Simulation summary

1. cubic perovskite SrRuO3: r2SCAN meta-GGA (remark: not the ground state) density of states within about 0.2 eV of the Fermi level 0.231 states/eV per atom, spin polarisation near the Fermi level -60.49 %, largest spin moment on one atom 1.610 μB [experiment: SrRuO3 (Pnma): ordered moment 1.4 μB (for Ru, neutron powder diffraction)]
2. orthorhombic PdAg2ZnAl4 in No. 38, biaxial ε_∥ = +0.8%, (010) plane: DFT (PBEsol) density of states within about 0.2 eV of the Fermi level 0.248 states/eV per atom, mean in-plane stress, positive in tension 1.399 GPa
3. trigonal WMoSi in No. 156: revPBE density of states within about 0.2 eV of the Fermi level 0.781 states/eV per atom, mean Fermi velocity 3.263 10⁵ m/s
4. tetragonal BiGaO2Te in No. 107, in the unit cell of BiInO2Te: AM05 density of states within about 0.2 eV of the Fermi level 0.245 states/eV per atom
5. monoclinic WReTe4 in No. 8: rev-vdW-DF2 density of states within about 0.2 eV of the Fermi level 0.371 states/eV per atom
6. rhombohedral NiRu in No. 166: r2SCAN meta-GGA density of states within about 0.2 eV of the Fermi level 1.155 states/eV per atom, mean Fermi velocity 4.125 10⁵ m/s
7. rhombohedral Hf2Ti3N5 in No. 166, -1.5% strain applied along the [0001] axis: r2SCAN meta-GGA density of states within about 0.2 eV of the Fermi level 0.387 states/eV per atom
8. cubic VC in No. 225, in the unit cell of TiC: DFT (PBEsol) density of states within about 0.2 eV of the Fermi level 0.653 states/eV per atom, mean Fermi velocity 4.171 10⁵ m/s
9. monoclinic Rh2NiCu in No. 8, +1.5% strain applied along the [100] axis: DFT (PBE) density of states within about 0.2 eV of the Fermi level 1.483 states/eV per atom, mean Fermi velocity 2.072 10⁵ m/s
10. rhombohedral InGaCuO4 in No. 160: SCAN density of states within about 0.2 eV of the Fermi level 0.079 states/eV per atom, spin polarisation near the Fermi level -88.48 %, largest spin moment on one atom 0.707 μB
11. AuIn in P4/mmm: DFT (PBEsol) density of states within about 0.2 eV of the Fermi level 0.418 states/eV per atom
12. SrBaPb2S6 in I-42m, at 1 GPa: DFT-LDA (remark: doubtful) density of states within about 0.2 eV of the Fermi level 0.075 states/eV per atom
13. orthorhombic TaW4Mo3 in No. 65, +2% strain applied along the [010] axis: WC density of states within about 0.2 eV of the Fermi level 0.472 states/eV per atom
14. orthorhombic Ti3Zn in No. 25, biaxial ε_∥ = +1.5%, (001) plane: WC density of states within about 0.2 eV of the Fermi level 1.045 states/eV per atom, mean Fermi velocity 1.464 10⁵ m/s, energy relative to the unstrained cell 4.281 meV/atom, mean in-plane stress, positive in tension 2.847 GPa
15. LiMnS2 in R-3m, -2.25% biaxial strain in the (10-10) plane, other dimensions held: DFT (PBE) (remark: not the ground state) density of states within about 0.2 eV of the Fermi level 0.502 states/eV per atom, mean Fermi velocity 3.300 10⁵ m/s, spin polarisation near the Fermi level 61.21 %, largest spin moment on one atom 3.587 μB, energy relative to the unstrained cell 7.878 meV/atom, mean in-plane stress, positive in tension -3.085 GPa
16. tetragonal HfVO4 in No. 119: DFT (PBE) density of states within about 0.2 eV of the Fermi level 0.565 states/eV per atom, spin polarisation near the Fermi level 97.57 %, largest spin moment on one atom 1.014 μB